Simulation summary

1. wurtzite MnTe (space group P63mc): DFT-r2SCAN (remark: not the ground state) volume 32.5 Å³ per atom; vs experimental value: MnTe (P63/mmc): volume 25.25 Å³/atom (diffraction)
2. As$_{2}$NiPdZn$_{2}$ (space group P-4m2), uniaxially strained by +1.5% along [100]: DFT-r2SCAN volume 16.1 Å³ per atom
3. CsLi2AsBr6 (space group R-3): DFT-PBEsol volume 33.0 Å³ per atom
4. LaScSi (space group P4/nmm): DFT-PBEsol volume 24.2 Å³ per atom
5. FNTh (space group R-3m), ε$_{biax}$ = +1.5% in the (0001) plane: SevenNet-0 (machine-learned potential) volume 16.0 Å³ per atom
6. Al$_{3}$CuRu$_{2}$W$_{2}$ (space group P4mm): DFT-PBEsol volume 14.4 Å³ per atom
7. AuNb$_{4}$ (space group Fmmm): DFT-HSE06 volume 17.6 Å³ per atom
8. Re1 S4 Sn1 (space group R3m, rhombohedral): r²SCAN+D3(BJ) volume 20.2 Å³ per atom
9. Al$_{4}$IrNi$_{2}$Ru (space group Pmm2): MACE-MPA-0 (machine-learned potential) volume 12.9 Å³ per atom
10. Cd$_{2}$MgS$_{3}$ (space group P3m1), ε$_{biax}$ = -2% in the (0001) plane: DFT-r2SCAN volume 24.0 Å³ per atom
11. Al$_{7}$Co (space group Fm-3m): PET-OMat-S (machine-learned potential) volume 15.0 Å³ per atom
12. Cl$_{6}$Hg$_{2}$Mg (space group C2/m): DFT (LDA) volume 23.2 Å³ per atom
13. BiLaLi$_{2}$Te$_{4}$ (space group P2/m): DFT-r2SCAN volume 31.0 Å³ per atom
14. beta-CN$_{2}$Sr (space group R-3m), at a pressure of 8 GPa: PET-OMat-S (machine-learned potential) volume 15.7 Å³ per atom; vs experimental value: CN2Sr (R-3m) at ambient pressure: volume 17.12 Å³/atom (293 K, diffraction)
15. Ge$_{5}$Si$_{3}$ (space group R3m): DFT-r2SCAN volume 21.7 Å³ per atom
16. CuK$_{4}$O$_{2}$RbSe (space group P4/mmm): r²SCAN+D4 volume 27.7 Å³ per atom
17. HfZrTiSe6 (space group Cm): HSE06+D3(BJ) volume 22.8 Å³ per atom
18. Cl$_{2}$CsILi$_{2}$ (space group P2$_{1}$/m): DFT-HSE06 volume 33.1 Å³ per atom
19. Al4GaAs5 (space group Imm2): PET-OMat-S (machine-learned potential) volume 23.6 Å³ per atom
20. Al$_{3}$In$_{3}$NP$_{5}$ (space group P3m1), uniaxially strained by +0.5% along [1-100]: rMS-RPBEl volume 21.8 Å³ per atom
21. BaCuScTe$_{3}$ (space group P2$_{1}$/m): DFT-r2SCAN volume 30.9 Å³ per atom
22. I$_{6}$Pb$_{2}$V (space group C2/m): DFT (LDA) volume 36.6 Å³ per atom
23. NiPt$_{2}$Ru$_{5}$ (space group I4/mmm): DFT-PBEsol volume 13.4 Å³ per atom
24. CNbZr$_{2}$ (space group P-6m2): BEEF-vdW volume 17.5 Å³ per atom
25. Hg$_{2}$STe (space group P-4m2), ε$_{biax}$ = +3% in the (001) plane: DFT (LDA) volume 29.3 Å³ per atom
26. In$_{3}$Zr$_{5}$ (space group Cmmm): DFT-r2SCAN volume 22.3 Å³ per atom
27. AgAlZr$_{2}$ (space group P4/mmm): DFT-r2SCAN volume 19.4 Å³ per atom
28. CaCuO2 (space group P4/mmm), -1.6% biaxial strain in the (110) plane: optB86b-vdW volume 11.4 Å³ per atom
29. Al2SiTe (space group I-42d): TM volume 25.9 Å³ per atom
30. AlAs$_{2}$Ga$_{3}$Sb$_{2}$ (space group R3m), uniaxially strained by -1% along [1-100]: DFT (LDA) volume 25.0 Å³ per atom
31. LuSc3S4F4 (space group I4mm): DFT (LDA) volume 13.4 Å³ per atom
32. Mn4GaAl (space group Cmmm), -3.6% biaxial strain in the (001) plane: PET-OMat-S (machine-learned potential) volume 11.1 Å³ per atom